DFT results

According to rev-vdW-DF2, orthorhombic CoFePI (space group Pmm2, orthorhombic) has an average volume per atom of 18.5 Å3/atom. At the r2SCAN level, tetragonal SnHg2S2Te (space group I4/mmm, tetragonal) shows an average volume per atom of 25.1 Å3/atom. At the SevenNet-l3i5 (machine-learned potential) level, trigonal Al3Cu3Pd4Ni2 (space group P3m1, trigonal) shows an average volume per atom of 13.4 Å3/atom. At the r2SCAN level, orthorhombic KCsP3 (space group Fmmm, orthorhombic) shows an average volume per atom of 32.7 Å3/atom. At the SevenNet-0 (machine-learned potential) level, tetragonal W7Nb (space group P4/mmm, tetragonal) (ε_[110] = +1.2%, uniaxial) shows an average volume per atom of 16.4 Å3/atom. According to r2SCAN, tetragonal NaCsPo (space group P4/nmm, tetragonal) has an average volume per atom of 43.3 Å3/atom. At the r2SCAN level, tetragonal Sn2InNi4Sb (space group I4/mmm, tetragonal) shows an average volume per atom of 17.7 Å3/atom. According to PBEsol, ScO2 (space group C2/m) (-1.2% biaxial strain in the (001) plane) has an average volume per atom of 10.3 Å3/atom. According to rev-vdW-DF2, orthorhombic rhenium tetrachloride (space group Cmmm, orthorhombic) has an average volume per atom of 22.4 Å3/atom. At the SOGGA11 level, cubic silver selenide (space group Pn-3m, cubic) shows an average volume per atom of 36.9 Å3/atom. In experiments on Ag2Se (P212121), the volume is 19.80 Å³/atom (diffraction). According to PET-MAD-S 1.6+D3(BJ) (machine-learned potential), triclinic C10H4Cl2N2S (space group P-1, triclinic) (at a pressure of 1.5 GPa) has an average volume per atom of 11.4 Å3/atom. Measurements on C10H4Cl2N2S (P-1) at ambient pressure find a volume of 13.25 Å³/atom (299 K, diffraction). At the PET-OMat-S (machine-learned potential) level, hexagonal Ga4SbP3 (space group P63mc, hexagonal) shows an average volume per atom of 22.9 Å3/atom. At the MACE-MPA-0 (machine-learned potential) level, tetragonal AlGaCo (space group P42/mmc, tetragonal) (ε_[001] = +2%, uniaxial) shows an average volume per atom of 14.9 Å3/atom. According to PBEsol, Pb4Ge3Sn (space group Cmm2) has an average volume per atom of 32.8 Å3/atom. At the MACE-MPA-0 (machine-learned potential) level, orthorhombic CoZrGe (space group Pnma, orthorhombic) (ε_biax = +1% in the (001) plane) shows an average volume per atom of 15.8 Å3/atom. According to PET-OMat-S (machine-learned potential), tetragonal RuCaC (space group P4/nmm, tetragonal) has an average volume per atom of 19.1 Å3/atom.